Calculated properties

| Formula | Space group | System | Method | Remark | Result | lab value |
|---|---|---|---|---|---|---|
| Pb2RuTaO6 | P4/mmm | - | MS2 | - | density of states within about 0.2 eV of the Fermi level 0.223 states/eV per atom; spin polarisation near the Fermi level -90.13 %; largest spin moment on one atom 0.759 μB | - |
| AlB3N2P2 | - | 2D form | HSE06 | doubtful | electron affinity 3.3 eV | - |
| ordered GeS0.5Se0.5 | Pmn2_1 | biaxial ε∥ = -0.8%, (010) plane | LDA | doubtful: it relaxed to a cell whose proportions differ from the given one's by over 8% | volume 20 Å³ per atom | - |
| Cu3Au-type TiIr3 | - | at 6 GPa | r2SCAN | - | density of states within about 0.2 eV of the Fermi level 0.637 states/eV per atom; mean Fermi velocity 5.009 10⁵ m/s | - |
| KLiSe | P4/nmm | - | MACE-MPA-0 (machine-learned potential) | - | volume 25 Å³ per atom | volume = 24.62 Å³/atom (diffraction) |
| Ag4TiGeSe2Te4 | Cm | - | r2SCAN | - | mean distance from the Ti site to its 4 nearest neighbours 2.540 Å | - |
| CePtSi | I4_1md | at 3 GPa | HSE06 | - | volume 20 Å³ per atom | - |
| CaGeAs2 | I-42d | - | HSE06 | - | calculated smallest direct gap 1.279 eV | - |
| Pd3CuO | Pm-3m | - | r2SCAN | - | density of states within about 0.2 eV of the Fermi level 0.546 states/eV per atom | - |
| Pd7Cu | Fm-3m | - | LDA | - | volume 14 Å³ per atom | - |
| Fe2Ru9Cu | P4/mmm | - | SCAN | doubtful: it includes the strain energy of another functional's geometry | formation energy 0.2 eV per atom | - |
| TiSn2Pt2Se10 | P3m1 | - | r2SCAN+rVV10 | - | formation energy -0.6 eV per atom | - |